O6 Si2 Ti1 in No. 21, In substitutional on Ti, 1 of 4 replaced | PBEsol | net spin moment of the cell: 1 μB | largest spin moment on one atom: 0.147 μB
antifluorite Mg2Ge in Fm-3m | LDA | longitudinal speed of sound in a polycrystal: 6.193 km/s | transverse speed of sound in a polycrystal: 3.883 km/s | elastic Debye temperature: 460.6 K [experimental value: Debye temperature 363 K (300 K)]
hafnon (hafnium(IV) silicate), (110) face, film thickness 4.7 Å | r²SCAN | ionization potential: 8.22 eV
B20 nickel monosilicide in No. 198, (001) face, film thickness 4.5 Å | PBE | work function: 4.74 eV [experimental value: NiSi (Pnma): work function 4.7 eV]
t-zirconium(IV) oxide, (100) face, film thickness 7.2 Å | PBE | surface energy: 0.88 J/m2 [experimental value: ZrO2 (tetragonal, P42/nmc): mean surface energy 0.9 J/m² (nanostructure, surface enthalpy, nanocrystalline samples, area from XRD crystallite size, oxide melt solution calorimetry)]
thallium indium sulfide-II, neutral Cu interstitial, 28-site supercell, all Δμ = 0 relative to the elemental phases | PBEsol | formation energy: 1.12 eV
Ge1 Si7 in No. 215 | AM05 | calculated widest gap near the Fermi level: 0.323 eV | calculated gap between filled and empty levels: 0.323 eV
lanthanum monobismuthide, (001) slab, about 10 Å thick, with gallium in place of the outermost lanthanum | PW91 | density of states within about 0.2 eV of the Fermi level: 1.069 states/eV per atom
TiNbO4 in Pnc2, (010) surface, 7.0 Å film | PBEsol | surface energy: 1.26 J/m2
C4 Hf2 Nb1 Ta1 in No. 12, (010) face, film thickness 4.8 Å | r²SCAN | work function: 3.79 eV
wurtzite GaN in P63mc, (10-10) surface, 11.2 Å film | SevenNet-0 (machine-learned potential) | surface energy: 1.49 J/m2
TaWMoN3 in P3m1, P substituting for N (next to 3 Mo and 3 Ta), 1 in 12 | PBE | substitution energy: 1.43 eV
Ca3ZnO4 in P-43m | vdW-DF2 | volume: 17.2 Å³/atom
Al1 N2 Sc1 in No. 166, (10$\bar{1}$0) face, film thickness 4.4 Å | PBEsol | mean distance to the nearest neighbour: 1.931 Å | distance between the film's outermost nuclei: 3.943 Å | shortest distance between two atoms: 1.775 Å
PdCdO3 in Cc, (010) surface, 7.1 Å film | HSE06 | work function: 6.94 eV
GaAlO3 in R3m, (11-20) surface, 9.2 Å film | PBEsol | calculated smallest direct gap: 2.341 eV [experimental value: GaAlO3 (alloy, R-3c): band gap 6.45 eV (film, XPS energy-loss onset)]
Mn1 Ni2 in No. 139, (110) face, film thickness 5.6 Å | PBE | largest spin moment on one atom: 3.760 μB
LiLa2TaO6 in P21/c | PBEsol | lattice constant a: 5.584 Å | lattice constant b: 5.759 Å | lattice constant c: 9.645 Å | density: 7.339 g/cm³ | mean distance to the nearest neighbour: 2.079 Å | β of the conventional cell: 125.0 ° [experimental value: a = 5.621, b = 5.776 Å (powder X-ray diffraction, on the paper's own axes)]
scheelite-type PbWO4 in I41/a, (001) surface, 12.3 Å film | PBE | mean distance to the nearest neighbour: 1.923 Å | distance between the film's outermost nuclei: 10.97 Å | shortest distance between two atoms: 1.762 Å
Ga2 Nb1 O8 Ta1 in No. 122 | r²SCAN | volume: 12.1 Å³/atom
ScIn3O6 in R3, La substituting for In (site 1 of 3), 1 in 9 | PBE | lattice constant a: 5.577 Å | lattice constant c: 14.80 Å | mean distance from the doped site to its 6 nearest neighbours: 2.425 Å | change in volume per atom: 2.577 %
α-cristobalite silicon(IV) oxide, (001) face, film thickness 12.4 Å | HSE06 | calculated band gap: 5.40 eV [experimental value: bulk SiO2 (quartz, P3121): band gap 9.0 eV (approximate)]
wurtzite cadmium monosulfide | PBEsol+D3 | volume: 24.2 Å³/atom [experimental value: volume 25.12 Å³/atom (diffraction)]
aluminium nitride, 2D sheet | LDA | highest zone-centre vibration of the computed cell: 893.1 cm⁻¹
B1 C1 La1 in No. 107, Lu substitutional on La, 1 of 8 replaced | rev-vdW-DF2 | substitution energy: -0.26 eV
Hf1 N8 Nb4 Zr3 in No. 187 | PBE | density of states within about 0.4 eV of the Fermi level: 0.374 states/eV per atom
Se4 Sn1 Ti1 in No. 10, P substitutional on Se (next to 1 Sn and 2 Ti), 1 of 16 replaced | r²SCAN+D3(BJ) | density of states within about 0.4 eV of the Fermi level: 0.219 states/eV per atom
wurtzite magnesium telluride in No. 186, (10$\bar{1}$0) face, film thickness 11.9 Å | LAK | electron affinity: 2.88 eV
Mo3 S3 Se5 W1 in No. 156, Cl substitutional on S (site 3 of 3), 1 of 9 replaced | PBE+D3(BJ) | substitution energy: 1.26 eV
β-YPS, (110) face, film thickness 10.7 Å | SevenNet-l3i5 (machine-learned potential) | surface energy: 0.94 J/m2
Hf4SiCN2 in C2/m, neutral Si-on-N antisite, 24-atom cell, from the pure elements | PET-OMAD-S (machine-learned potential) | formation energy: 3.33 eV
In2Ga3P5 in R3m | PET-OMAD-S+D3(BJ) (machine-learned potential) | bulk modulus: 77 GPa